GFN1-xTB (tight binding) run on columbite titanium(IV) oxide, +0.8% [001] uniaxial strain finished: E(ε) − E(0) = 0.424 meV/atom, longitudinal stress in uniaxial tension (+) or compression (−) = 1.823 GPa
PBE+D3(BJ) run on BiSbNb2Cl16 (C2), +3% uniaxial strain along [010] finished: calculated electronic band gap = 1.6 eV
r²SCAN run on In5P4As (I-4m2), (001) in-plane biaxial strain of -0.75% finished: effective mass of electrons = 0.06 m₀
GGA-PBEsol run on CuW (P4/nmm), (100) in-plane biaxial strain of +0.8% finished: mean atomic volume = 14 Å³ per atom
GGA-PBEsol run on MoVTaO8 (Cm) finished: calculated electronic band gap = 1.1 eV
SevenNet-l3i5 (machine-learned potential) run on Pd4GePb (P-6m2) finished: elastic stiffness c44 = 12.35 GPa
GGA-PBE run on Cd2SeTe (R3m), (0001) in-plane biaxial strain of +1% (remark: without LO-TO splitting) finished: ω_max(Γ) = 162 cm^-1
r²SCAN run on WTi2Si2Ge4 (C2), +2.4% strain along the [010] axis, no transverse cell relaxation finished: density of states N(E) averaged over approximately E_F ± 0.2 eV = 0.291 states/eV per atom, E(ε) − E(0) = 7.367 meV/atom, longitudinal stress in uniaxial tension (+) or compression (−) = 6.514 GPa
GGA-PBEsol run on PtCoRuSi6 (I4mm) finished: calculated electronic band gap = 0.0 eV
LDA run on MgP2SnS6, nanosheet finished: directional harmonic mean hole mass ⟨1/m_h*⟩⁻¹ = 0.737 m₀
HSE06@PBE run on caesium iodide (Pm-3m), in the TlI lattice finished: calculated electronic band gap = 4.7 eV; vs measured: CsI (B2 (CsCl type), Pm-3m): band gap = 6.4 eV (at zero pressure)
GGA-PBEsol run on zinc-blende ZnTe finished: calculated E_g^dir = 1.228 eV; vs measured: band gap = 2.2 eV (cubic, 298 K)
PET-OMat-S (machine-learned potential) run on ruthenium monoaluminide (P-6m2) finished: mean atomic volume = 14 Å³ per atom; vs measured: RuAl (Pm-3m): volume = 13.39 Å³/atom (diffraction)
TPSS run on LiInO2 (I41/amd) finished: ΔH_f = -1.8 eV per atom
GGA-PBEsol run on ZrPtS4, nanosheet (remark: doubtful) finished: effective mass of electrons = 0.53 m₀
GGA-PBEsol run on magnesium germanium nitride (P2_1/c), (010) in-plane biaxial strain of -2% finished: mean atomic volume = 12 Å³ per atom
MACE-MPA-0 (machine-learned potential) run on SnSi3O8 (C2/m) finished: mean atomic volume = 9 Å³ per atom
LAK run on Mn5CdSe6 (C2/m) (remark: not the ground state) finished: largest single-site spin moment (m_max) = 4.476 μ_B
LDA run on rock-salt ScSe (Fm-3m) finished: mean atomic volume = 19 Å³ per atom; vs measured: volume = 20.09 Å³/atom (diffraction)
rSCAN run on fcc wolfram finished: mean atomic volume = 16 Å³ per atom; vs measured: W (Im-3m): volume = 15.85 Å³/atom (298 K, diffraction)
r²SCAN run on Sn3Si5 (P-43m) finished: mean atomic volume = 25 Å³ per atom
GGA-PBEsol run on half-Heusler MnNiSb (F-43m) finished: cell length a = 5.819 Å, ρ_calc = 7.933 g/cm3, average nearest-neighbour interatomic distance = 2.520 Å; vs measured: a = 5.904 Å (half-Heusler), density = 7530 kg/m³, or 7.53 g/cm³ (C1_b half-Heusler)
GGA-PBEsol run on SnZrHfSe6, nanosheet finished: cell length a = 6.516 Å, average nearest-neighbour interatomic distance = 2.672 Å, thickness t measured between outermost atomic centres = 3.171 Å
PET-OMat-S+D3(BJ) (machine-learned potential) run on GaScYN3 (P3m1), (0001) in-plane biaxial strain of -0.75% finished: mean atomic volume = 12 Å³ per atom
r²SCAN run on strontium disilicide (R-3m) finished: density of states N(E) averaged over approximately E_F ± 0.2 eV = 0.158 states/eV per atom
GGA-PBE run on juangodoyite (CuNa2C2O6) (P2_1/c) finished: cell length a = 5.775 Å, unit-cell edge length b = 8.136 Å, unit-cell parameter c = 6.330 Å, ρ_calc = 2.838 g/cm3, average nearest-neighbour interatomic distance = 1.553 Å, angle β between the conventional lattice vectors a and c = 115.4 degrees; vs measured: a = 5.645, c = 6.171 Å (powder, X-ray diffraction, on the paper's own axes), density = 2.984 g/cm³ (juangodoyite, powder, calculated from X-ray cell)
GLLB-SC run on AlGa2N3 (P3m1), shear strain of +4.5% between the [1-100] and [0001] directions finished: directional harmonic mean hole mass ⟨1/m_h*⟩⁻¹ = 0.535 m₀
r²SCAN run on ZnHgMg2Te4 (R3m) finished: calculated E_g^dir = 0.973 eV
GGA-PBEsol run on cobalt ferrite (Fd-3m), (001) in-plane biaxial strain of -3% finished: ρ_calc = 6.117 g/cm3, average nearest-neighbour interatomic distance = 1.889 Å, minimum distance from Co to its nearest neighbors = 1.881 Å, maximum first-shell Co–neighbour separation r_max = 1.881 Å, strain along the (001) plane normal = 3.935 %; vs measured: unstrained CoFe2O4 (spinel, Fd-3m): density = 5.3 g/cm³
PBE+D3 run on HgZnSnS4 (I-4) finished: calculated E_g^dir = 1.513 eV
GGA-PBEsol run on Pb3Zr2TiO9 (Pm), -2% biaxial strain in the (001) plane finished: mean atomic volume = 14 Å³ per atom
LDA run on Hf2PbSnO6 (Amm2) finished: directional harmonic mean hole mass ⟨1/m_h*⟩⁻¹ = 0.542 m₀